According to HSE06, Ca2CoOsO6 (space group I4/m) (remark: doubtful) has a calculated energy band gap of 0.00 eV. At the r2SCAN+D3(BJ) level, C28H18N2O2 (space group P2_1/c) (remark: doubtful: two programs disagree under rVV10) shows a lattice constant b of 6.823 angstrom. In the lab, it shows a = 21.28, b = 7.011, c = 6.54 Å (single crystal, 271 K, single-crystal X-ray diffraction, on the paper's own axes). According to HSE06, ZrSn3S7Te (space group P3m1) (on the lattice of TiSn3S7Te) has a calculated energy band gap of 0.00 eV. According to RPA@r2SCAN, NCl (space group F-43m) (remark: doubtful: it includes the strain energy of another functional's geometry) has a formation energy per atom of 2.89 eV atom⁻¹. At the r²SCAN level, NaLi2Y3S6 (space group C2/m) shows a bulk elastic modulus of 50 GPa. According to MACE-MPA-0 (machine-learned potential), Hf2VRu (space group P4/mmm) (remark: not the ground state) has a bulk elastic modulus of 144 GPa. At the PBEsol level, LiBC (lithium borocarbide) (space group P6_3/mmc) (remark: without LO-TO splitting) shows a top zone-centre optical mode of 1181 cm⁻¹. As measured, it has a highest zone-centre phonon of 1174 cm⁻¹ (hexagonal layered, powder, 300 K, infrared reflectivity with oscillator fit). At the HSE03 level, Mo2S2SeTe (space group P3m1) (-3% biaxial strain in the (0001) plane) shows a calculated energy band gap of 0.99 eV. At the QSGW level, GeCO4 (space group I-4) shows a calculated min. direct gap of 9.890 eV and a median energy of optical transitions of 16.89 eV. According to SevenNet-0 (machine-learned potential), PdV2AsTe (space group P2_1/m) has a formation energy per atom of -0.38 eV atom⁻¹. According to r²SCAN, Ta8Ni3Pt (space group I4_122) has a formation energy per atom of -0.31 eV atom⁻¹. According to PBEsol, Cu3AgAl4O8 (space group R-3m) has a me* of 0.64 mₑ. According to r²SCAN, Mn3Fe3PtCo (space group P4mm) has a calculated energy band gap of 0.00 eV. At the HSE06 level, VMn4Mo5 (space group P4/mmm) shows a cell volume per atom of 13.2 Å3/atom. According to MS2, ScNbBi (space group I4/mmm) has a D(E) averaged from about 0.2 eV below to about 0.2 eV above EF of 0.690 states/eV per atom. According to r²SCAN, In2PbFeCl6 (space group R-3) (-1.6% uniaxial strain along [11-20]) has a highest spin moment of any atom of 3.451 μ_B. According to SOGGA, HfRu5Si4 (space group P4/mmm) has a cell volume per atom of 13.0 Å3/atom. According to optB88-vdW, Sc2MnCo3 (space group Cmmm) (on the lattice of Sc2MnRh3) has a net spin moment of 0.78 μB/atom. According to r²SCAN, MgZn5S6 (space group C222) has a longest Mg–neighbour distance in the first coordination sphere of 2.421 angstrom. According to LDA, infinite-layer SrCuO2 (space group P4/mmm) (-2.4% biaxial strain in the (100) plane) has a cell volume per atom of 12.2 Å3/atom. At the MACE-MPA-0 (machine-learned potential) level, TaSi6CGe6 (space group R3m) shows a VRH shear modulus G of 30.98 GPa, an E_Hill of 82.65 GPa, a single-crystal elastic constant C11 of 119.9 GPa, a single-crystal elastic constant C12 of 59.10 GPa, a single-crystal elastic constant C13 of 56.52 GPa and a single-crystal elastic constant C33 of 170.3 GPa. According to r²SCAN, UWB4 (space group Cmmm) (+1% biaxial strain in the (001) plane) (remark: doubtful) has a net spin moment of 0.32 μB/atom. At the PBEsol level, CoPtNi2Si4 (space group I4mm) (+2.4% biaxial strain in the (001) plane) shows a cell volume per atom of 12.1 Å3/atom. According to r²SCAN, VO2 (vanadium dioxide) (space group Cmcm) (+1.5% biaxial strain in the (001) plane) has an a-axis lattice constant of 5.694 angstrom, a lattice constant b of 8.406 angstrom, a c-axis length of 5.968 angstrom, a calculated density of 3.857 g/cm³, a mean distance to the closest neighbouring atom of 1.768 angstrom and a smallest first-neighbour distance of vanadium of 1.664 angstrom. Measurements on unstrained VO2 (P21/c) find a density of 4.65 g/cm³ (specific gravity). According to r²SCAN, Ba2IrCrO6 (space group Fm-3m) has a highest spin moment of any atom of 2.640 μ_B. According to AM05, ordered Cs0.5Rb0.5H (space group P4/mmm) (-1.2% biaxial strain in the (110) plane) has a calculated energy band gap of 2.39 eV. At the r²SCAN level, ordered Hg0.4Mg0.6S0.8Se0.2 (space group R3m) shows a calculated energy band gap of 0.92 eV. According to r²SCAN, Ti4Ru2NiAl9 (space group P4mm) (+1% uniaxial strain along [001]) has a cell volume per atom of 14.8 Å3/atom. At the r²SCAN level, VCrB2 (space group C2/m) shows an a-axis lattice constant of 7.901 angstrom, a lattice constant b of 2.970 angstrom, a c-axis length of 5.858 angstrom, a calculated density of 6.019 g/cm³ and a mean distance to the closest neighbouring atom of 1.976 angstrom. According to HSE06, Ga6BAs7 (space group R3m) has a calculated min. direct gap of 0.648 eV. At the r²SCAN level, VMo2Mn6Si3 (space group C2/m) shows a cell volume per atom of 11.6 Å3/atom. At the PBEsol level, Mg3Ga2P4 (space group C2/c) (at 6 GPa) shows a me* of 0.32 mₑ.